DFT results

DFT (HSE06) predicts that TiVO4 in P2/c (start: HSE06) has an energy gap E_g of the HSE06 starting point for one-shot GW of 1.75 eV.

r²SCAN+rVV10 gives a (1-12)-oriented surface of triclinic PdSeI2 in P-1 an E_surf of 0.2 J/m2.

DFT-r2SCAN gives D0a Cu3Ti an incompressibility of 159 GPa.

DFT-r2SCAN gives ZnInGaO4 in R3m a cell volume per atom of 12 A^3/atom.

DFT-r2SCAN predicts that hexagonal ZnZr2C in P6_3/mmc has a total magnetic moment per atom of 0.0 μB per atom.

In experiments on Sn3Pu (Pm-3m), the volume is 24.81 Å³/atom (diffraction). DFT-r2SCAN gives cubic Sn3Pu in Pm-3m a cell volume per atom of 26 A^3/atom.

DFT-r2SCAN gives a (0001)-oriented surface of hexagonal Mn2Zr in P6_3/mmc an E_surf of 2.4 J/m2.

Experimentally, ZrN (Fm-3m) has a density of 7.4 g/cm³ and a cohesive energy of 335 kcal/mol, or 7.26 eV per atom. DFT-r2SCAN predicts that rock salt zirconium(III) nitride in Fm-3m has a density of 7.25 g/cm³, an atomisation energy per atom of 7.18 eV atom⁻¹ and a total DOS at the Fermi energy of 0.325 per eV per atom.

DFT-HSE06 gives cubic Na3PSe4 in I-43m a calculated VBM–CBM gap of 2.0 eV.

r²SCAN+rVV10 predicts that hexagonal NiNd2Sb2 in P6_3mc (remark: 4f moments left out) has a total magnetic moment per atom of 0.0 μB per atom.

DFT-r2SCAN predicts that double perovskite lanthanum magnesium titanate (NM calculation) has an incompressibility of 158 GPa.

r²SCAN+U gives trigonal CoBaTeO6 in P312 a cell volume per atom of 14 A^3/atom.